Computed values

Formula	Space group	System	Functional	Remark	Result	experiment
HgGe4S5	I4/mmm, tetragonal	-	vdW-DF-C09	-	average volume per atom 19.9 Å³ per atom	-
Ga2PBr	P4/mmm, tetragonal	-	SevenNet-0 (machine-learned potential)	-	E_f 0.05 eV atom⁻¹	-
Ti2NBr	P-6m2	+2% biaxial strain in the (0001) plane	PET-OMat-S (machine-learned potential)	-	average volume per atom 14.2 Å³ per atom	-
InAlO3	R3c, rhombohedral	-	PBEsol	-	Debye temperature ΘD from the average sound velocity 618.2 K	-
PtPdNi2Ge4	Pm, monoclinic	-1.2% biaxial strain in the (001) plane	PBEsol	-	density of electronic states g(E) within roughly 0.2 eV on either side of the Fermi level 0.283 states/eV per atom; energy relative to the unstrained structure 3.323 meV/atom; mean biaxial stress (tension positive) -2.864 GPa	-
Ge3C	P-4m2, tetragonal	-1.2% biaxial strain in the (110) plane	MACE-MPA-0 (machine-learned potential)	-	energy relative to the unstrained structure 2.141 meV/atom; mean biaxial stress (tension positive) -1.722 GPa	-
SiO2	Cc, monoclinic	at 2 GPa	PBEsol	-	average volume per atom 14.0 Å³ per atom	SiO2 (Cc) at ambient pressure: volume = 14.65 Å³/atom (diffraction)
In3GaAs4	R3m, rhombohedral	+0.8% biaxial strain in the (0001) plane	r2SCAN	without LO-TO splitting	ω_max(Γ) 251 cm⁻¹	-
AuBi8Sb	C222	on the lattice of AuSn8Sb	PBEsol	-	density of electronic states g(E) within roughly 0.2 eV on either side of the Fermi level 0.558 states/eV per atom	-
TlScS2	P6_3/mmc, hexagonal	-	AM05	doubtful: it includes the strain energy of another functional's geometry	E_f -1.33 eV atom⁻¹	-
WVS2Te2	P3m1	+3% biaxial strain in the (0001) plane	LDA	-	DOS at EF 0.462 states/eV per atom; degree of spin polarisation around EF -66.30 %; highest spin moment of any atom 0.553 Bohr magnetons	-
In2PAs	P-4m2, tetragonal	-	GFN1-xTB (tight binding)	without LO-TO splitting	ω_max(Γ) 327 cm⁻¹	-